First-principles data

beta-cristobalite-type GeO2 (space group I-42d) was studied in MACE-MPA-0+D3(BJ) (machine-learned potential), where its average volume per atom equals 16.3 Å^3/atom. Experimentally, GeO2 (P42/mnm) has a volume of 9.22 Å³/atom (diffraction).

Within PBEsol, Mg2VO4 (magnesium vanadium oxide) (space group Fd-3m, no. 227) (alternating spin-up and spin-down (001) planes) is found to have an average volume per atom of 10.4 Å^3/atom.